{"compound": "YScInN3", "space_group": "P3m1", "system": "-1.5% biaxial strain in the (0001) plane", "method": "GGA-PBE", "(0001) out-of-plane strain [%]": 0.786}
{"compound": "Al5Ga3N8", "space_group": "Cm, #8", "method": "GGA-PBE", "reciprocal of the direction-averaged inverse hole effective mass [m_e]": 0.634}
{"compound": "Sn2Cu2AuNi3", "space_group": "Pm, #6", "system": "(001) in-plane biaxial strain of -2.4%", "method": "PET-OMat-S (machine-learned potential)", "strain energy [meV atom⁻¹]": 4.479, "avg. in-plane stress (+ = tension) [GPa]": -1.388}
{"compound": "rock-salt CaTe", "space_group": "Fm-3m", "method": "GGA-PBEsol", "lattice parameter a [angstrom]": 6.300, "ρ_calc [g/cm³]": 4.455, "average nearest-neighbor distance [angstrom]": 3.150, "shortest center-to-vertex distance in the Ca coordination polyhedron [angstrom]": 3.150, "longest Ca bond length in the first coordination shell [angstrom]": 3.150, "experiment": "a = 6.356 Å (NaCl type, 298 K), density = 4.33 g/cm³ (B1)"}
{"compound": "GaBPSb", "space_group": "P3m1, #156", "method": "DFT-LDA", "remark": "doubtful", "⟨ε∞⟩": 11.22, "directionally averaged long-wavelength refractive index": 3.350}
{"compound": "GeS2 (germanium(IV) sulfide)", "space_group": "P4_2/nmc, #137", "method": "PBE+D3(BJ)", "formation enthalpy [eV per atom]": -0.40, "experiment": "GeS2 (phase not stated): formation enthalpy = -0.4332 eV/atom (298 K)"}
{"compound": "TaMoCN", "space_group": "Cm", "method": "rev-vdW-DF2", "mean atomic volume [Å3/atom]": 10.7}
{"compound": "Li (metallic lithium)", "space_group": "Fm-3m, #225", "method": "MEAM (force field)", "mean atomic volume [Å3/atom]": 21.3, "experiment": "volume = 21.35 Å³/atom (diffraction)"}
{"compound": "InGaAl2PAs3", "space_group": "Amm2", "method": "GGA-PBEsol", "mean atomic volume [Å3/atom]": 23.4}
{"compound": "LaKSi4", "space_group": "Pmmm, #47", "system": "(100) in-plane biaxial strain of +1%", "method": "GGA-PBE", "remark": "doubtful", "strain energy [meV atom⁻¹]": 1.218}
{"compound": "AlInMgO4", "space_group": "R3m, #160", "system": "+1.5% axial strain along [0001] at fixed cross-section", "method": "mBJ", "calculated bandgap energy [eV]": 4.48}
{"compound": "GeS (germanium monosulfide)", "system": "sheet, in-plane strain: -0.75%, biaxial", "method": "HSE06@PBE", "CBM depth below vacuum [eV]": 3.11}
{"compound": "Ta4NbC5", "space_group": "I4/mmm", "method": "PET-OMat-S (machine-learned potential)", "formation enthalpy [eV per atom]": -0.62}
{"compound": "AlGaZnO4", "space_group": "Imma, #74", "system": "(001) in-plane biaxial strain of +2.4%", "method": "SevenNet-l3i5 (machine-learned potential)", "strain energy [meV atom⁻¹]": 7.800, "avg. in-plane stress (+ = tension) [GPa]": 4.981}
{"compound": "InGa3As3Sb", "space_group": "Cm", "system": "+4.5% uniaxial strain along [001]", "method": "GGA-PBEsol", "strain energy [meV atom⁻¹]": 13.48, "applied uniaxial stress (σ > 0 for tension) [GPa]": 3.757}
{"compound": "Li3SbTe3S", "space_group": "R3m, #160", "method": "GW (G₀W₀@PBEsol)", "calculated smallest direct gap [eV]": 1.284}